Calculated properties

Formula & Space group & System & Theory & Remark & Result & lab value \\
\hline
CeSb & Fm-3m & - & HISS & - & electronic DOS in a window of about ±0.2 eV centered on the Fermi energy 0.081 states/eV per atom; spin polarization around the Fermi energy 4.91 %; largest atomic spin magnetic moment 0.993 μB & ordered moment 2 μB (magnetically ordered phases, for Ce, quoted from earlier experiments) \\
rhombohedral Pt3TeSe5 & R3, No. 146 & - & rVV10 & - & electronic DOS in a window of about ±0.2 eV centered on the Fermi energy 0.286 states/eV per atom; Hill-averaged shear modulus GH 29.63 GPa; isotropic Young's modulus in the Voigt–Reuss–Hill (VRH) scheme 75.00 GPa; C11 152.7 GPa; C12 51.73 GPa; C13 34.14 GPa & - \\
tetragonal Ta2Pd & P4/nmm, No. 129 & (0 0 1) surface plane, 9.3 Å thin film & rVV10 & - & electronic DOS in a window of about ±0.2 eV centered on the Fermi energy 1.222 states/eV per atom & - \\
tetragonal ordered Zr0.5Ti0.5Pd & P4/mmm, No. 123 & (1 1 0) surface plane, 13.0 Å thin film & DFT (LDA) & - & electronic DOS in a window of about ±0.2 eV centered on the Fermi energy 1.080 states/eV per atom & - \\
orthorhombic Ti5Ge & Cmmm, No. 65 & (0 1 0) surface plane, 19.1 Å thin film & DFT (PBEsol) & - & electronic DOS in a window of about ±0.2 eV centered on the Fermi energy 1.462 states/eV per atom & - \\
rhombohedral Ta3TiC4 & R-3m, No. 166 & (11-20) surface plane, 7.8 Å thin film & DFT (r2SCAN) & - & electronic DOS in a window of about ±0.2 eV centered on the Fermi energy 0.317 states/eV per atom & - \\
hexagonal terbium diboride (TbB2) & P6/mmm, No. 191 & - & hybrid DFT (HSE06) & - & electronic DOS in a window of about ±0.2 eV centered on the Fermi energy 0.276 states/eV per atom; spin polarization around the Fermi energy -25.53 %; largest atomic spin magnetic moment 6.157 μB & ordered moment 8.3 μB (for Tb, 5 K, neutron powder diffraction) \\
YTaAl & P4/nmm & (100) surface, 10.1 Å film & DFT (PBEsol) & - & electronic DOS in a window of about ±0.2 eV centered on the Fermi energy 1.069 states/eV per atom & - \\
YIr2P2 & P4/nmm & (100) surface, 4.1 Å film & DFT (PBEsol) & - & electronic DOS in a window of about ±0.2 eV centered on the Fermi energy 0.787 states/eV per atom & - \\
Zr2NiZn3 & - & (10-10) surface slab, roughly 9 angstroms thick, using the ordered phase's crystallographic axes, outermost zinc atoms replaced by silver & DFT (r2SCAN) & - & electronic DOS in a window of about ±0.2 eV centered on the Fermi energy 0.623 states/eV per atom; spin polarization around the Fermi energy 1.54 %; largest atomic spin magnetic moment 0.808 μB & - \\
tetragonal Y4Ge2N & I4/mmm, No. 139 & (0 0 1) surface plane, 7.5 Å thin film & optB88-vdW & - & electronic DOS in a window of about ±0.2 eV centered on the Fermi energy 0.748 states/eV per atom & - \\
La5PAs4 & Immm & - & DFT (LDA) & - & electronic DOS in a window of about ±0.2 eV centered on the Fermi energy 0.123 states/eV per atom & - \\
ScNiCu & Cmcm & (100) surface, 7.9 Å film & DFT (r2SCAN) & - & electronic DOS in a window of about ±0.2 eV centered on the Fermi energy 0.651 states/eV per atom & - \\
orthorhombic uranium monosilicide (USi) & Pnma, No. 62 & (0 1 0) surface plane, 3.5 Å thin film & BEEF-vdW & - & electronic DOS in a window of about ±0.2 eV centered on the Fermi energy 1.262 states/eV per atom; spin polarization around the Fermi energy 89.29 %; largest atomic spin magnetic moment 2.987 μB & - \\
MgTbNi & Cmcm & - & DFT (r2SCAN) & - & electronic DOS in a window of about ±0.2 eV centered on the Fermi energy 0.663 states/eV per atom; spin polarization around the Fermi energy -7.15 %; largest atomic spin magnetic moment 5.932 μB & - \\
tetragonal EuRhSi3 & I4mm, No. 107 & (1 0 0) surface plane, 8.3 Å thin film & DFT (PBEsol) & - & electronic DOS in a window of about ±0.2 eV centered on the Fermi energy 1.109 states/eV per atom; spin polarization around the Fermi energy 58.89 %; largest atomic spin magnetic moment 6.724 μB & - \\
tetragonal Mo4BSi & P4/mcc, No. 124 & (1 0 1) surface plane, 7.4 Å thin film & DFT (LDA) & - & electronic DOS in a window of about ±0.2 eV centered on the Fermi energy 0.658 states/eV per atom & - \\
CaY2As2 & P4/mbm & (100) surface, 3.9 Å film & v2-sregTM & - & electronic DOS in a window of about ±0.2 eV centered on the Fermi energy 1.468 states/eV per atom & - \\
orthorhombic Sr5CaZn6 & Cmmm, No. 65 & (1 0 0) surface plane, 8.0 Å thin film & DFT (PBEsol) & - & electronic DOS in a window of about ±0.2 eV centered on the Fermi energy 0.877 states/eV per atom & - \\
tetragonal Hf2NiSi2 & P4/mbm, No. 127 & (1 0 0) surface plane, 12.3 Å thin film & hybrid DFT (HSE06) & - & electronic DOS in a window of about ±0.2 eV centered on the Fermi energy 0.285 states/eV per atom & - \\
hexagonal ScAuSn & P6_3mc, No. 186 & (10-10) surface plane, 15.7 Å thin film & hybrid DFT (HSE06) & - & electronic DOS in a window of about ±0.2 eV centered on the Fermi energy 0.264 states/eV per atom & - \\
W4B3 & - & (010) film, about 8 Å thick, with Cr for the outermost W & hybrid DFT (HSE06) & - & electronic DOS in a window of about ±0.2 eV centered on the Fermi energy 0.276 states/eV per atom; spin polarization around the Fermi energy 14.76 %; largest atomic spin magnetic moment 2.904 μB & - \\
monoclinic Au4Sn2Bi3 & C2/m, No. 12 & - & DFT (r2SCAN) & - & electronic DOS in a window of about ±0.2 eV centered on the Fermi energy 0.463 states/eV per atom & - \\
PdAuIn & R-3m & - & DFT (PBEsol) & - & electronic DOS in a window of about ±0.2 eV centered on the Fermi energy 0.410 states/eV per atom & - \\
BaPdSbO6 & P312 & (11-20) surface, 5.3 Å film & mBEEF & - & electronic DOS in a window of about ±0.2 eV centered on the Fermi energy 0.634 states/eV per atom & - \\
VRu & - & (110) surface slab, ~13 Å thick, outermost Ru replaced by Cu & DFT (r2SCAN) & doubtful & electronic DOS in a window of about ±0.2 eV centered on the Fermi energy 0.935 states/eV per atom & - \\
Pt2Ag & P-3m1 & (11-20) surface, 12.4 Å film & DFT (r2SCAN) & - & electronic DOS in a window of about ±0.2 eV centered on the Fermi energy 1.045 states/eV per atom & - \\
tetragonal YRu2Ge2 & I4/mmm, No. 139 & (1 0 0) surface plane, 8.4 Å thin film & hybrid DFT (HSE06) & - & electronic DOS in a window of about ±0.2 eV centered on the Fermi energy 0.539 states/eV per atom & - \\
In2CoNiSb2 & - & (11-20) film, about 9 Å thick ({110} on the underlying cubic axes) & HISS & - & electronic DOS in a window of about ±0.2 eV centered on the Fermi energy 0.365 states/eV per atom & - \\
Mg2YAg & - & (110) surface slab, ~7 Å thick, outermost Mg replaced by Hg & DFT (PBEsol) & - & electronic DOS in a window of about ±0.2 eV centered on the Fermi energy 0.771 states/eV per atom & - \\
monoclinic ZrSnTe4 & P2/m, No. 10 & free-standing 2D crystal, N = 2 layers & rMS-RPBEl & doubtful: the cells may differ in a second way, such as a distortion that only some of them made, so their differences needn't come from the stated change & electronic DOS in a window of about ±0.2 eV centered on the Fermi energy 0.299 states/eV per atom & - \\
rhombohedral Co2AgSn4 & R-3m, No. 166 & (0001) surface plane, 9.0 Å thin film & HISS & doubtful & electronic DOS in a window of about ±0.2 eV centered on the Fermi energy 0.413 states/eV per atom & - \\